Simulation summary

In experiments on unstrained YTaO4 (P2/c), the volume is 12.21 Å³/atom (diffraction). M-YTaO4 (under uniaxial strain of +3% in the [100] direction) was studied in PBE0, where its volume equals 12.3 Å³ per atom.

MoPtAl2 (P4/mmm) (-3% biaxial strain in the (001) plane) was studied in r2SCAN-L, where its computed band gap equals 0.00 eV.

LaAgMo2O8 (I-4) (at 5 GPa) was studied in DFT-PBEsol, where its lowest optical phonon at the zone centre (negative if imaginary) equals 73.66 cm⁻¹, its mean electronic relative permittivity equals 5.438, its long-wavelength refractive index (mean over directions) equals 2.332 and its birefringence (extraordinary less ordinary index) equals -0.051.

Within PET-OMat-S (machine-learned potential), Ti2NP (P63/mmc) is found to have a shear modulus (Hill average) of 123.5 GPa, a Young's modulus (Hill average) of 304.4 GPa, an elastic constant C11 of 304.7 GPa, an elastic constant C12 of 95.22 GPa, an elastic constant C13 of 141.9 GPa and an elastic constant C33 of 352.6 GPa.

Within rVV10, GaAlTe3 (Cmc21) is found to have a hole mass (harmonic mean over directions) of 0.468 m_e, a shear modulus (Hill average) of 12.53 GPa, a Young's modulus (Hill average) of 33.09 GPa, a highest zone-centre vibration of the computed cell of 261.8 cm⁻¹ and a Poisson's ratio (Hill average) of 0.321.

Within AM05, SrPtO3 (Imma) (+2% biaxial strain in the (100) plane) (remark: doubtful: the gap is so narrow that the bands may be crossed or inverted) is found to have a computed band gap of 0.05 eV.

Within PET-OMat-S (machine-learned potential), MgYZn2Ga (I-4m2) is found to have a volume of 19.6 Å³ per atom.

Within LDA+U+SOC, InGeCrF6 (P3) is found to have a net magnetic moment of 0.33 μB per atom.

Within MS1, HfThSi2O8 (I-4m2) is found to have a mean electron effective mass of 1.90 electron masses.

Within PET-OMat-S (machine-learned potential), Cu3CeBi2 (P-3m1) is found to have an elastic constant C11 of 80.29 GPa, an elastic constant C12 of 78.92 GPa, an elastic constant C13 of 50.54 GPa, an elastic constant C33 of 66.09 GPa and an elastic constant C44 of -93.73 GPa.

Within AM05, Ba5Sb2OSe (P4/mmm) is found to have a bulk modulus of 37 GPa.

Within r2SCAN+rVV10, Co2P2O7 (C2/m) is found to have a computed band gap of 1.46 eV.